Calculated properties

Q: What does r2SCAN give for Cr1 Rh4 Ti5 in P4/mmm, no. 123?
A: The cell volume per atom is 14.5 Å^3/atom.

Task: estimate the r2SCAN result for Sn1 V4 W1 in Cmmm, no. 65.
Answer: cell volume per atom 15.0 Å^3/atom

Task: estimate the PBEsol result for CaCdOS in Pmm2.
Answer: cell volume per atom 17.9 Å^3/atom

Task: estimate the PET-OMat-S (machine-learned potential) result for Ag4 Au1 Cu2 In2 in Cm, no. 8.
Answer: cell volume per atom 17.5 Å^3/atom

Task: estimate the r2SCAN result for Hg2AlGa3Se4 in Cm.
Answer: cell volume per atom 27.8 Å^3/atom

Task: estimate the r2SCAN result for Al2 Cr1 Ru3 in Cmmm, no. 65.
Answer: cell volume per atom 13.1 Å^3/atom

Q: What does PET-OMat-S (machine-learned potential) give for Ca3Mg4 in P63/m?
A: The cell volume per atom is 30.3 Å^3/atom.

Task: estimate the r²SCAN+rVV10 result for Mg2ZnO3 in Cmmm.
Answer: cell volume per atom 9.4 Å^3/atom

Task: estimate the PET-OMat-S (machine-learned potential) result for Fe8 Pt1 in I4/mmm, no. 139.
Answer: cell volume per atom 12.3 Å^3/atom

Q: What does PBEsol give for Ge3 Hf2 Ni4 Si1 Ti2 in Cm, no. 8?
A: The cell volume per atom is 15.2 Å^3/atom.

Q: What does HSE06 give for La2 O6 U1 in P-3m1, no. 164?
A: The cell volume per atom is 14.3 Å^3/atom.

Task: estimate the PET-OMat-S (machine-learned potential) result for Co2 Fe1 Mn3 Pt4 in Amm2, no. 38 (remark: not the ground state).
Answer: cell volume per atom 14.0 Å^3/atom

Task: estimate the rev-vdW-DF2 result for S4 Se2 Ti1 Zr2 in Cm, no. 8.
Answer: cell volume per atom 22.2 Å^3/atom

Task: estimate the PBEsol result for HfTi2Ru4Al in Pmmm.
Answer: cell volume per atom 14.5 Å^3/atom

Task: estimate the PBEsol result for Mo1 Ta2 Zn2 in P4/mbm, no. 127.
Answer: cell volume per atom 15.4 Å^3/atom

Q: What does SevenNet-0 (machine-learned potential) give for Ag5 Al1 Pd1 in P1, no. 1?
A: The cell volume per atom is 17.1 Å^3/atom.

Task: estimate the MEAM (force field) result for Co1 Pd2 in C2/m, no. 12.
Answer: cell volume per atom 13.6 Å^3/atom

Q: What does HSE06 give for Al2 As4 Ga3 Sb1 in C2, no. 5?
A: The cell volume per atom is 24.0 Å^3/atom.

Task: estimate the PBEsol result for C3 Hf2 Mo2 in C2/m, no. 12.
Answer: cell volume per atom 12.5 Å^3/atom

Task: estimate the PBEsol result for monoclinic lanthanum tantalate.
Answer: cell volume per atom 13.5 Å^3/atom
Experiment gives it a volume of 13.63 Å³/atom (diffraction).

Q: What does SevenNet-l3i5 (machine-learned potential) give for Ag1 Al4 Au3 O8 in Imm2, no. 44?
A: The cell volume per atom is 11.5 Å^3/atom.

Task: estimate the PET-OMat-S (machine-learned potential) result for MgZn4Se4Te in Imm2.
Answer: cell volume per atom 25.4 Å^3/atom

Q: What does PBEsol give for Ag5 Pt1 in C2/m, no. 12?
A: The cell volume per atom is 16.2 Å^3/atom.

Q: What does PBEsol give for Fe2 Ga1 Mn1 in Fm-3m, no. 225 (remark: not the ground state)?
A: The cell volume per atom is 11.0 Å^3/atom.